* Cu2O3 (space group Fdd2): DFT-LDA computed E_gap 0.1 eV
* BaCa4Mg (space group P4/mmm, no. 123): r2SCAN meta-GGA cell volume per atom 43 Å^3/atom
* C5Si4Ti (space group I-4, no. 82), +3.6% biaxial strain in the (001) plane: MS0 cell volume per atom 11 Å^3/atom
* rhodium aluminide (space group P4/mmm, no. 123): DFT-LDA DOS near E_F (about ±0.2 eV) 0.277 states/eV per atom, average v_F 5.315 10⁵ m/s, polarization-averaged intraband plasma energy 5.032 eV, unscreened plasma energy in the basal plane 5.006 eV, unscreened plasma frequency along c 5.082 eV, bulk resistivity × MFP, directional mean 16.55 10⁻¹⁶ Ω m²
* Au2Ti5V (space group P-4m2, no. 115): r2SCAN meta-GGA E_form -0.4 eV atom⁻¹
* Ga2AlAs2P (space group Cm): r2SCAN+D3(BJ) mean electronic dielectric constant ε_∞ 9.478, directionally averaged long-wavelength refractive index 3.079
* GeIn5 (space group P2/m, no. 10): SG4 DOS near E_F (about ±0.4 eV) 0.443 states/eV per atom
* Cu2NiZn3 (space group P4/mmm, no. 123): BEEF-vdW E_form -0.1 eV atom⁻¹
* As2In5N2P (space group R3m, no. 160): HSEsol DOS near E_F (about ±0.2 eV) 0.085 states/eV per atom
* AsNb2Sb2Ta (space group Imm2, no. 44): r2SCAN meta-GGA lowest optical phonon frequency at Γ (imaginary shown as negative) 38.67 1/cm
* AgSnSr (space group P63/mmc, no. 194), on the lattice of BaAgSn: DFT (PBEsol) electron-phonon resistivity at 300 K 72 micro-ohm cm
* CdHg3Se3Te (space group R3m, no. 160): PET-MAD-S 1.6 (machine-learned potential) G_H 11.86 GPa, Hill Young's modulus E_H 32.66 GPa, elastic modulus C11 63.29 GPa, elastic modulus C12 32.69 GPa, elastic modulus C13 34.61 GPa, elastic modulus C33 65.63 GPa
* Br6NaRh (space group R-3, no. 148): HSE06 hybrid DFT lowest optical phonon frequency at Γ (imaginary shown as negative) 39.74 1/cm
* As2In7P2Sb3 (space group R3m, no. 160), +2.4% uniaxial strain along [0001], other dimensions held: DFT (PBEsol) lowest optical phonon frequency at Γ (imaginary shown as negative) 21.93 1/cm
* CaMgO2 (space group R-3m, no. 166), -2.4% biaxial strain in the (0001) plane: DFT-LDA lowest optical phonon frequency at Γ (imaginary shown as negative) 230.6 1/cm, mean electronic dielectric constant ε_∞ 3.674, directionally averaged long-wavelength refractive index 1.917, n_e − n_o 0.015
* Ca3GeO8Sr3 (space group C2/m, no. 12), -3% biaxial strain in the (001) plane: PET-OMat-S+D3(BJ) (machine-learned potential) elastic strain energy 22.57 meV/atom, average in-plane stress (tensile positive) -8.294 GPa
* Si2CN4 (space group Aea2), -2.4% uniaxial strain along [100]: HSE06 hybrid DFT unit cell dimension a 5.353 Å, b 13.98 Å, c lattice constant 4.864 Å, mass density 2.266 g/cm3, nearest-neighbor distance averaged over all atoms 1.488 Å, minimum first-shell coordination distance d_min of N 1.199 Å [expt.: Si2CN4 (Aea2): a = 5.44, b = 13.58, c = 4.81 Å (powder, diffraction, on the paper's own axes)]
* sulvanite-type copper vanadium telluride (space group P-43m, no. 215): TM cell volume per atom 24 Å^3/atom
* LaNb2O8Y (space group I-4, no. 82): HSE06 hybrid DFT cell volume per atom 13 Å^3/atom
* AlBaPtSn2 (space group Imm2, no. 44): HSE06 hybrid DFT computed E_gap 0.0 eV
* Ru5V (space group Cmmm, no. 65): HSE06 hybrid DFT computed E_gap 0.0 eV
* Fe2MnPb3 (space group Cmmm, no. 65): PET-OMat-S (machine-learned potential) cell volume per atom 20 Å^3/atom
* IrAl5 (space group Pmmm), +1.6% biaxial strain in the (010) plane: HSE06 hybrid DFT DOS near E_F (about ±0.2 eV) 0.311 states/eV per atom, elastic strain energy 4.518 meV/atom, average in-plane stress (tensile positive) 3.416 GPa
* Se2SnTa (space group P-6m2, no. 187), -2.25% uniaxial strain along [1-100]: r2SCAN meta-GGA cell volume per atom 23 Å^3/atom